Simulation summary

| formula | symmetry | case | method | remark | result | observed |
|---|---|---|---|---|---|---|
| Br<sub>4</sub>CuGa | P2/m, No. 10 | - | PET-OMAD-S+D3(BJ) (machine-learned potential) | - | lowest Γ-point phonon frequency excluding acoustic modes (imaginary reported as negative) 30.99 cm^-1 | - |
| AuITe<sub>2</sub> | Pmma, No. 51 | uniaxially strained by -0.8% along [010] | PBE+D3 | doubtful | density of states N(E) averaged over approximately E<sub>F</sub> ± 0.2 eV 0.172 states/eV per atom | - |
| F<sub>2</sub>S<sub>2</sub>YbZr | P4mm, No. 99 | - | SevenNet-0 (machine-learned potential) | - | formation enthalpy -2.60 eV/atom | - |
| AlN<sub>3</sub>Sc<sub>2</sub> | P-3m1, No. 164 | - | PBE | - | Voigt–Reuss–Hill shear modulus 143.9 GPa; isotropic Young's modulus in the Voigt–Reuss–Hill (VRH) scheme 351.9 GPa; C11 423.8 GPa; C12 120.3 GPa; C13 87.45 GPa | - |
| InNaO<sub>6</sub>Si<sub>2</sub> pyroxene | - | - | PBEsol | - | calculated minimum direct energy gap 3.783 eV | - |
| N<sub>2</sub>W | P6<sub>3</sub>/mmc, No. 194 | - | AM05 | - | compression modulus 379 GPa | - |
| O<sub>6</sub>Sr<sub>2</sub>TiZr | P4/mbm, No. 127 | - | PBEsol | - | calculated bandgap 1.99 eV | - |
| rock-salt SY | Fm-3m, No. 225 | - | LDA | - | volume per atom 19.7 Å³/atom | volume = 20.65 Å³/atom (diffraction) |
| ZnO | F-43m | +0.8% uniaxial strain along [111] | GW (G0W0 from PBE) | - | calculated bandgap 1.65 eV | unstrained ZnO (zinc blende, F-43m): band gap = 3.27 eV |
| Pb2InNbO6 | Amm2 | - | MACE-MPA-0 (machine-learned potential) | - | Voigt–Reuss–Hill shear modulus 31.25 GPa; isotropic Young's modulus in the Voigt–Reuss–Hill (VRH) scheme 83.12 GPa | - |
| GaInN<sub>4</sub>ScY | P2/m, No. 10 | uniaxially strained by -0.8% along [100] | PBEsol | - | largest In–ligand distance in the first coordination shell 2.432 Å; mean ε<sub>trans</sub> 0.177 % | - |
| Cu<sub>2</sub>NiZn | P4/mmm, No. 123 | - | PET-OMAD-S (machine-learned potential) | - | volume per atom 11.4 Å³/atom | volume = 12.01 Å³/atom (diffraction) |